Computed values

GGA-PBEsol gives InBSF$_{4}$ (F-43m) a mean atomic volume of 13 Å3/atom.

MACE-MPA-0 (machine-learned potential) gives TiZr$_{2}$HfO$_{8}$ (P-42m) a mean atomic volume of 11 Å3/atom.

r2SCAN+rVV10 gives HfSSe (P3m1) a mean atomic volume of 24 Å3/atom.

CHGNet 0.3.0 (machine-learned potential) gives Mn₂O₈SSe (Amm2) (-1% (001) biaxial strain) a mean atomic volume of 13 Å3/atom.

rev-vdW-DF2 predicts that h-BN (P63/mmc) (-2% uniaxial strain along [1-100]) has a mean atomic volume of 9 Å3/atom. Measurements on unstrained BN (P63/mmc) find a volume of 9.04 Å³/atom (diffraction).

GGA-PBEsol predicts that KCsBrI (P4mm) (+2% biaxial strain in the (100) plane) has a mean atomic volume of 48 Å3/atom.

Stillinger-Weber (force field) predicts that CdHg2Te3 (P3m1) has a mean atomic volume of 34 Å3/atom.

LAK predicts that Pt3In2 (P63/mmc) (-1.5% uniaxial strain along [0001]) has a mean atomic volume of 20 Å3/atom.

GGA-PBEsol gives SnHf$_{3}$O$_{8}$ (P-4m2) (at 4 GPa) a mean atomic volume of 11 Å3/atom.

GGA-PBE gives ZrZn$_{3}$Cs$_{2}$F$_{12}$ (R-3m) (+1.2% biaxial strain in the (0001) plane) a mean atomic volume of 18 Å3/atom.

GGA-PBEsol predicts that Sn$_{3}$PbBa$_{2}$O$_{9}$ (P4/mmm) has a mean atomic volume of 14 Å3/atom.

PBE+D3(BJ) predicts that gamma-CuI (F-43m) has a mean atomic volume of 27 Å3/atom. Measurements on it find a volume of 29.08 Å³/atom (diffraction).

GGA-PBEsol gives MoNbCSi (Pmm2) a mean atomic volume of 13 Å3/atom.

GGA-PBE gives AlSc$_{3}$Y$_{2}$N$_{6}$ (C2/m) a mean atomic volume of 12 Å3/atom.

PBE+U gives Li8CrO6 (P63cm) a mean atomic volume of 10 Å3/atom.

GGA-PBEsol predicts that Ni3Sn4 (C2/m) (-0.5% uniaxial strain along [001]) has a mean atomic volume of 17 Å3/atom. In the lab, unstrained Ni3Sn4 (C2/m) shows a volume of 17.86 Å³/atom (diffraction).